Computed values

1. C₃₀H₂₄CoN₄O₁₄ in P1̄: HSE06 computed E_g^dir 2.63 eV
2. FrEuSb in P4/nmm: HSE06 computed E_g^dir 1.67 eV
3. Rb3YU2S6 in C2/m: HSE06 computed E_g^dir 0.73 eV
4. Cu₃SnP₇ in P2₁/m: HSE06 computed E_g^dir 1.23 eV, computed band-gap energy (incl. SOC) 1.14 eV, computed E_g^dir (with SOC) 1.23 eV
5. AgCdGaF₆ in P3̄1c: HSE06 computed E_g^dir 3.67 eV, computed band-gap energy (incl. SOC) 3.59 eV
6. γ-MnO₂ in C2/m: HSE06 computed E_g^dir 2.58 eV [expt.: MnO2 (β, P42/mnm): band gap = 0.26 eV]
7. C₁₇H₁₁MnN₅S₂ in C2/c: HSE06 computed E_g^dir 2.80 eV
8. Mn₂Cm₂O₇ in Fd3̄m: HSE06 computed E_g^dir 0.82 eV
9. Rb₂NdYSe₄ in P2/m: r2SCAN+rVV10 (remark: 4f levels left out) computed E_g^dir 2.20 eV
10. PaPuV2O8 in P1: r2SCAN+U computed E_g^dir 0.59 eV, computed band-gap energy (incl. SOC) 0.57 eV
11. pyrochlore Gd₂Sn₂O₇: HSE06 computed E_g^dir 4.53 eV, computed band-gap energy (incl. SOC) 4.52 eV [expt.: band gap = 4.9 eV (experimental value quoted from Pei et al.)]
12. C8H19N2O2PS2 in P-1: HSE06 computed E_g^dir 4.95 eV, computed band-gap energy (incl. SOC) 4.92 eV
13. C₁₂H₁₂N₂O₄ in P1̄: HSE06 computed E_g^dir 4.20 eV, computed band-gap energy (incl. SOC) 4.20 eV
14. Na₂SnHBr₅ in Cmc2₁: r2SCAN+rVV10 computed E_g^dir 2.98 eV, computed band-gap energy (incl. SOC) 2.76 eV
15. TlAg3ZrSe4 in P-43m: r2SCAN+rVV10 computed E_g^dir 2.53 eV, computed band-gap energy (incl. SOC) 1.88 eV
16. LiSr₃Be₃(BO₃)₃F₄ in R3m: HSE06 computed E_g^dir 6.84 eV, computed band-gap energy (incl. SOC) 6.79 eV
17. Cs2Ba2US6 in C2/m: HSE06 computed E_g^dir 2.43 eV, computed band-gap energy (incl. SOC) 2.20 eV, computed E_g^dir (with SOC) 2.20 eV
18. RbSrCdCl₅ in C2/c: r2SCAN+rVV10 computed E_g^dir 4.64 eV
19. BaAs₂Te₄ in Fdd2: HSE06 computed E_g^dir 1.15 eV, computed band-gap energy (incl. SOC) 0.82 eV, computed E_g^dir (with SOC) 1.08 eV
20. NaMnIBr₂ in P2₁/m: HSE06 computed E_g^dir 4.33 eV, computed band-gap energy (incl. SOC) 3.74 eV
21. AgScSe₂ in P4̄2₁m: HSE06 computed E_g^dir 1.39 eV, computed band-gap energy (incl. SOC) 1.37 eV
22. Mo₂O₂(PO₄)(P₂O₇) in Cc: HSE06 computed E_g^dir 1.57 eV
23. C11H17CdCl2N3 in P-1: HSE06 computed E_g^dir 3.56 eV, computed band-gap energy (incl. SOC) 3.56 eV
24. TlPtF6 in R-3: HSE06 computed E_g^dir 2.40 eV, computed band-gap energy (incl. SOC) 2.23 eV, computed E_g^dir (with SOC) 2.39 eV
25. Rb₂TaSCl₅ in I4mm: HSE06 computed E_g^dir 3.29 eV, computed band-gap energy (incl. SOC) 3.25 eV, computed E_g^dir (with SOC) 3.25 eV
26. Na2SrAg2Sb2 in R-3m: r2SCAN+rVV10 computed E_g^dir 0.45 eV, computed band-gap energy (incl. SOC) 0.00 eV
27. Sr₃MgRh₂O₉ in P3̄m1: HSE06 computed E_g^dir 0.88 eV
28. Cs2PdI2Cl2 in Pmm2: r2SCAN+rVV10 computed E_g^dir 1.45 eV, computed band-gap energy (incl. SOC) 1.27 eV
29. TlAmBr₃ in Cmcm: r2SCAN+rVV10 computed E_g^dir 0.48 eV, computed band-gap energy (incl. SOC) 0.00 eV
30. NaPrSe₂ in R3̄m: HSE06 (remark: 4f levels left out) computed E_g^dir 3.26 eV
31. Zn2SiO4 in I-42d: HSE06 computed E_g^dir 4.81 eV, computed band-gap energy (incl. SOC) 4.74 eV [expt.: Zn2SiO4 (willemite, R-3): band gap = 5.4 eV]
32. Ca₂SnO₄ in P4₂/ncm: HSE06 computed E_g^dir 4.80 eV, computed band-gap energy (incl. SOC) 4.77 eV, computed E_g^dir (with SOC) 4.80 eV [expt.: Ca2SnO4 (Pbam): band gap = 5.05 eV]